- Sb2S3 (R-3m): PBE+D3(BJ) volume 23.7 Å³ per atom [experiment: Sb2S3 (Pnma): volume 24.37 Å³/atom (diffraction)]
- ZrHf2Nb2N5 (Imm2): PBE density of states within about 0.2 eV of the Fermi level 0.402 states/eV per atom